GeTiO4 in Cmmm, no. 65; GLLB-SC; computed VBM–CBM gap 3.1 eV
ordered Sc0.5Ga0.5N in P3m1, no. 156; r2SCAN; volume per atom 13 Å³/atom
zinc-blende BP in F-43m, (110) surface, 4.8 Å film; PBE; average nearest-neighbour interatomic distance 1.929 Å; z_max − z_min of the slab's atomic positions 3.542 Å; shortest interatomic distance 1.921 Å
LiAg2Cd in Fm-3m, no. 225; revPBE+D3(BJ); average DOS within approximately ±0.2 eV of the Fermi level 0.311 states/eV per atom; Fermi-surface average of vF 11.53 10⁵ m/s
AlBN2 in R3m, no. 160, (11-20) surface plane, 5.7 Å film; r2SCAN (remark: doubtful: the cells may differ in a second way, such as a distortion that only some of them made, so their differences needn't come from the stated change); EA 2.3 eV
ordered Cd0.5Hg0.5S in P3m1, no. 156, (11-20) surface plane, 4.2 Å film; PW91; computed VBM–CBM gap 1.9 eV
anti-CdI2-type Ti2O in P-3m1, no. 164, (11-20) surface plane, 8.9 Å film; SevenNet-l3i5 (machine-learned potential); γ_surf 1.4 J m⁻²
hawleyite (CdS), (110) surface plane, 14.4 Å film; Stillinger-Weber (force field); γ_surf 0.9 J m⁻²
MnCoSb4 in P2/m, no. 10, Cu_Co, 1 in 4; PBE; average DOS within approximately ±0.4 eV of the Fermi level 0.547 states/eV per atom; spin polarization near EF -29.66 %; total spin moment ms of the cell 7.639 Bohr magnetons; largest single-site spin moment (m_max) 2.391 Bohr magnetons
In2S3 in R-3c, (10-11) surface, 11.0 Å film; HSE06@PBE; computed VBM–CBM gap 1.8 eV [observed: bulk In2S3 (beta, tetragonal, I41/amd): band gap = 2.0 eV (single crystal, optical absorption)]
ThRu2Ge2 in I4/mmm, no. 139, Bi_Ge, 1 in 10; r2SCAN; average DOS within approximately ±0.4 eV of the Fermi level 0.435 states/eV per atom
GdPd2P2 in I4/mmm, no. 139, Pt_Pd, 1 in 10; PBE; ΔE_sub 0.2 eV
hexagonal LiIO3, v_Li^{×}, 30-atom cell, from the pure elements; PBE; ΔEf 4.9 eV
ordered Sn0.875Si0.125 in P-43m, no. 215, v_Sn^{×} (next to 1 Si and 3 Sn), 32-atom cell, Sn-rich; SevenNet-0+D3(BJ) (machine-learned potential); ΔEf 0.9 eV
2H-MoTe2 in P63/mmc, no. 194, freestanding sheet, 2 layers; PBE0@PBE; computed lowest direct bandgap 2.260 eV [observed: bulk MoTe2 (P63/mmc): smallest direct gap = 1.03 eV (room-temperature photoluminescence)]
ordered Mg0.125Zn0.875S in P3m1, no. 156; MACE-MPA-0 (machine-learned potential); polycrystalline shear wave velocity 2.787 km s⁻¹; elastic-constant Debye temperature TD 338.4 K
ordered NiGe0.5Si0.5 in Pmn21, no. 31; WC; average DOS within approximately ±0.2 eV of the Fermi level 0.278 states/eV per atom
In2GaP3 in P3m1, (11-20) surface, 6.1 Å film; PBEsol; ionization potential (IP) 5.3 eV
Co2B in I4/mcm; PBEsol; volume per atom 8 Å³/atom [observed: volume = 8.85 Å³/atom (diffraction)]
chalcopyrite MgSiP2, (110) surface plane, 16.2 Å film; PBEsol; EA 4.3 eV
TiN, (110) surface plane, 7.4 Å film; r2SCAN; Fermi-level density of states 0.429 states/eV per atom
MgSiSb2 in Pna21, (010) surface, 13.5 Å film; PBE+D3(BJ); ionization potential (IP) 4.7 eV
Sr3CaZn2N4 in Amm2, no. 38; PW91; me* 0.35 m_e
Sr3ZrNb2O9 in P-3m1, no. 164; SevenNet-l3i5 (machine-learned potential); elastic-constant Debye temperature TD 478.8 K